Calculated properties

crystal  symmetry  system  method  remark  result  observed
As5Ga5InP  Cm  biaxially strained by -1.5% in the (010) plane  MACE-MPA-0+D3(BJ) (machine-learned potential)  -  volume 23 Å³/atom  -
Br3Cl3Na2Te  R3m  -  PET-OMAD-S+D3(BJ) (machine-learned potential)  -  volume 29 Å³/atom  -
BaCdH2Sn  P3m1  -  PBEsol  -  energy of formation -0.4 eV/atom  -
6H-CSi  P6_3mc  biaxially strained by +1% in the (0001) plane  GFN1-xTB (tight binding)  -  hole mass (harmonic mean over directions) 0.886 m_e; energy relative to the unstrained cell 3.404 meV/atom; mean in-plane stress, positive in tension 4.753 GPa  unstrained CSi (6H, P63mc): hole mass 1 m_e
Ga2SeTe  -  ultrathin sheet, uniaxially strained in-plane by +1%, normal to a shortest lattice vector  r2SCAN  -  mean distance to the nearest neighbour 2.506 Å; height between the outermost atoms 4.830 Å; shortest distance from Te to its first shell of neighbours 2.631 Å; longest distance from Te to its first shell of neighbours 2.637 Å; transverse strain in the plane -0.212 %  -
Fe7Ni  Cmmm  using the NiCu7 cell parameters  PBE  -  density of states within about 0.2 eV of the Fermi level 1.075 states/eV per atom; spin polarisation near the Fermi level -62.76 %; largest spin moment on one atom 2.637 μB  -
INaO3  P2_13  -  SevenNet-l3i5 (machine-learned potential)  -  energy of formation -0.9 eV/atom  INaO3 (Pnma): formation enthalpy -481.8 kJ/mol (298.15 K, National Bureau of Standards evaluation of thermochemical measurements)
paraguanajuatite (Bi2Se3)  -  -  LDA  -  volume 27 Å³/atom  volume 28.38 Å³/atom (diffraction)
ε-FeSi  -  ε_[111] = -0.8%, uniaxial  PBE  -  calculated band gap 0.2 eV  unstrained FeSi (P213): band gap 0.06 eV (electrical transport)
SrSnO3  Imma  -  r2SCAN  -  calculated band gap 2.5 eV  SrSnO3 (Pnma): optical gap 3.88 eV (298 K, direct allowed, undoped sample, UV-visible absorption)
Cr2MgSe4  Fd-3m  -  SevenNet-l3i5 (machine-learned potential)  -  volume 22 Å³/atom  -
GaAlP2  P3m1  -  LDA  -  volume 20 Å³/atom  -
GeSc2Se2Te2  R-3m  -  PBEsol  -  volume 28 Å³/atom  -
CrKO3Y  Imm2  -  HSE06  not the ground state  largest spin moment on one atom 2.813 μB  -
S3SeTaW  -  ultrathin sheet  PET-OMat-S (machine-learned potential)  -  energy of formation -0.9 eV/atom  -
Al5Cu3Pt2  P4/mmm  biaxially strained by -1.5% in the (001) plane  PBE  -  density of states within about 0.2 eV of the Fermi level 0.275 states/eV per atom; energy relative to the unstrained cell 2.769 meV/atom; mean in-plane stress, positive in tension -1.937 GPa  -